DFT results

We ran EAM (force field) on AgCu (No. 156) and found that its volume is 14.9 A^3/atom.

Measurements on TaPbSe2 (P-6m2) at ambient pressure find a volume of 23.96 Å³/atom (diffraction). When TaPbSe2 (No. 187) (pressure: 3 GPa) is calculated with PBEsol, the volume is 22.8 A^3/atom.

We ran PET-MAD-S 1.6 (machine-learned potential) on NaInF4 (No. 166) and found that its volume is 12.7 A^3/atom.

Experiment gives unstrained Te (P3121) a volume of 34.00 Å³/atom (diffraction). When trigonal Te (No. 154) (ε_[0001] = +3.6%, uniaxial) is calculated with LDA, the volume is 31.5 A^3/atom.

We ran PET-OMat-S (machine-learned potential) on Co2HfSi2 (No. 139) ((001)-plane biaxial strain: -1.2%) and found that its volume is 13.2 A^3/atom.

When MgGe2HfO5 (P3m1) is calculated with r²SCAN+rVV10, the volume is 15.0 A^3/atom.

When Ti2AlSe4 (No. 227) (pressure: 9 GPa) is calculated with PBEsol, the volume is 19.2 A^3/atom.

We ran rev-vdW-DF2 on SnNbMoSe6 (No. 156) (pressure: 8 GPa) and found that its volume is 19.9 A^3/atom.

We ran LDA on GaBAsSb (No. 25) and found that its volume is 19.8 A^3/atom.

In experiments on unstrained MoN (P63mc), the volume is 10.01 Å³/atom (diffraction). We ran PBEsol on WC-type MoN (P-6m2) (-2% uniaxial strain along [1-100]) and found that its volume is 9.8 A^3/atom.

We ran AM05 on ZrWN2 (No. 174) ((10-10)-plane biaxial strain: -1.5%) and found that its volume is 11.3 A^3/atom.

We ran PBE on In5N4As (No. 44) and found that its volume is 18.2 A^3/atom.

We ran rev-vdW-DF2 on BiSbTe3 (No. 160) and found that its volume is 33.7 A^3/atom.

When spinel MnNi2O4 is calculated with PBE+U, the volume is 10.6 A^3/atom.

When TaNbP4 (Cm) is calculated with PET-MAD-S 1.6 (machine-learned potential), the volume is 16.1 A^3/atom.

We ran PBEsol on Co6Cu (No. 166) ((0001)-plane biaxial strain: +1%) and found that its volume is 10.7 A^3/atom.

When MnNbO4 (No. 65) is calculated with PBEsol (remark: not the ground state), the volume is 11.1 A^3/atom.

When unstrained Se (P21/c) is measured, the volume is 28.47 Å³/atom (173 K, diffraction). We ran r²SCAN+D3(BJ) on Se (No. 14) ((001)-plane biaxial strain: -1.5%) and found that its volume is 29.9 A^3/atom.

We ran r²SCAN on Cs2Sr2BrCl5 (No. 139) and found that its volume is 37.4 A^3/atom.

We ran PBE on ScNbMo2Fe2 (No. 44) (ε_[010] = -0.5%, uniaxial) and found that its volume is 15.4 A^3/atom.

When CdZn5O6 (No. 146) is calculated with SevenNet-0 (machine-learned potential), the volume is 13.1 A^3/atom.

When VO2 (P21/c) at ambient pressure is measured, the volume is 9.84 Å³/atom (diffraction). We ran PBEsol on VO2 (No. 225) (pressure: 6 GPa) and found that its volume is 8.5 A^3/atom.

We ran GFN1-xTB (tight binding) on ordered MoS1.25Se0.75 (No. 156) ((0001)-plane biaxial strain: +2%) (remark: doubtful: it relaxed to a cell whose proportions differ from the given one's by over 8%) and found that its volume is 19.4 A^3/atom.

We ran r²SCAN on Al4P2AsSb (Pmm2) (-1% uniaxial strain along [010]) and found that its volume is 23.0 A^3/atom.

When Ge2HfN4 (Pm) (+1.5% biaxial strain in the (010) plane) is calculated with PBEsol, the volume is 14.1 A^3/atom.

When IrPdSi2 (No. 31) ((001)-plane biaxial strain: +1.5%) is calculated with r²SCAN, the volume is 14.8 A^3/atom.

We ran PBE+D3(BJ) on WPI (P-6m2) (at 8 GPa) and found that its volume is 18.1 A^3/atom.

In the lab, InAs (F-43m) shows a volume of 27.79 Å³/atom (diffraction). We ran LDA on InAs and found that its volume is 27.3 A^3/atom.

When Sm3NiSi2 (No. 62) is calculated with PBE, the volume is 23.2 A^3/atom.

We ran PBE on KBiZr2O6 (No. 38) and found that its volume is 14.8 A^3/atom.

When CdSnMoO6 (P312) is calculated with r²SCAN, the volume is 12.8 A^3/atom.

Experimentally, unstrained Cu2HgSnSe4 (I-42m) has a volume of 24.25 Å³/atom (diffraction). When Cu2HgSnSe4 (No. 82) ((001)-plane biaxial strain: +2%) is calculated with PBEsol+D3(BJ), the volume is 24.5 A^3/atom.